When Sn5Ge2Si5 (space group Pm) is calculated with SevenNet-l3i5 (machine-learned potential), the E_form is 0.13 eV per atom. When Fe5Ag2Pt2Ni (space group Pmm2) is calculated with PBEsol, the E_form is 0.09 eV per atom. We ran HSE06 on BaZrO3 (space group R-3c) and found that its calculated energy band gap is 4.74 eV. Measurements on BaZrO3 (perovskite, Pm-3m) find a band gap of 5.0 eV (powder, optical spectroscopy). We ran HSE06 on the (100) facet of PdGa3 (space group Cmcm) (5.1 Å thin film) and found that its calculated energy band gap is 0.00 eV.